Q: What does r2SCAN give for Zr5Fe2Pt [I4/mcm]?
A: The volume per atom is 19.1 Å^3/atom.

Q: What does r2SCAN give for In1 P1 Ru2 [Pmmn, #59]?
A: The volume per atom is 15.9 Å^3/atom.

Q: What does r2SCAN give for Cu1 Ga1 Pd1 Rh1 [F4̄3m, #216]?
A: The volume per atom is 13.3 Å^3/atom.

Task: estimate the r²SCAN+rVV10 result for Cl9 Cs3 Ge2 Sn1 [P3̄m1, #164].
Answer: volume per atom 30.2 Å^3/atom

Q: What does r²SCAN+rVV10 give for Cl10 K4 O1 Os2 [I4/mmm, #139]?
A: The volume per atom is 24.8 Å^3/atom.

Q: What does r2SCAN give for H1 Np1 Rh3 [Pm3̄m, #221]?
A: The volume per atom is 13.5 Å^3/atom.

Q: What does r2SCAN give for Au2 Sn3 [C2/m, #12]?
A: The volume per atom is 25.1 Å^3/atom.

Q: What does r2SCAN give for Cs3 Cu1 F7 [P4/mbm, #127]?
A: The volume per atom is 19.4 Å^3/atom.

Q: What does r2SCAN give for Sr3TeO6 [P-1]?
A: The volume per atom is 14.5 Å^3/atom.
In experiments on it, the volume is 14.36 Å³/atom (296 K, diffraction).

Q: What does r²SCAN+rVV10 give for Cl6 Ga1 In1 Th1 [P3̄1c, #163]?
A: The volume per atom is 33.1 Å^3/atom.

Q: What does r²SCAN+rVV10 give for CH₆CaN₂O₁₀Re₂ [P1̄, #2]?
A: The volume per atom is 11.7 Å^3/atom.

Q: What does r2SCAN give for Hf1 Ir6 Y5 [Cmmm, #65]?
A: The volume per atom is 19.5 Å^3/atom.

Task: estimate the r2SCAN result for Mg1 O6 Pd1 Y2 [R3̄, #148].
Answer: volume per atom 11.5 Å^3/atom

Task: estimate the r2SCAN result for P2 S1 Sc6 Te3 [C2/m, #12].
Answer: volume per atom 21.7 Å^3/atom

Q: What does r2SCAN give for La4 Mg1 [R3̄m, #166]?
A: The volume per atom is 35.1 Å^3/atom.

Q: What does r2SCAN give for Ce1 La1 N4 Pr2 [P2/m, #10]?
A: The volume per atom is 17.5 Å^3/atom.

Task: estimate the r2SCAN result for Co2 Mn1 Si1 [P4/mmm, #123].
Answer: volume per atom 10.9 Å^3/atom
In the lab, Co2 Mn1 Si1 (Fm-3m) shows a volume of 11.09 Å³/atom (diffraction).

Task: estimate the r2SCAN result for Bi1 Cu2 Pd9 [P4/mmm, #123].
Answer: volume per atom 15.2 Å^3/atom

Task: estimate the r²SCAN+rVV10 result for Br6 Cs1 Ru1 Tl1 [P312, #149].
Answer: volume per atom 37.3 Å^3/atom

Task: estimate the r²SCAN+U result for Cl4 Cu4 O12 Te5 [P4/n, #85].
Answer: volume per atom 16.6 Å^3/atom

Task: estimate the r2SCAN result for Br1 K3 Mo2 O7 [P6₃/mmc, #194].
Answer: volume per atom 18.7 Å^3/atom

Q: What does r2SCAN give for In1 K4 O3 [P1̄, #2]?
A: The volume per atom is 21.4 Å^3/atom.

Q: What does r2SCAN give for La2Cu4GaSn3 [P-4m2]?
A: The volume per atom is 20.6 Å^3/atom.

Q: What does r²SCAN+rVV10 give for Br3 Eu1 Sb1 Sr2 [P4/mmm, #123]?
A: The volume per atom is 36.6 Å^3/atom.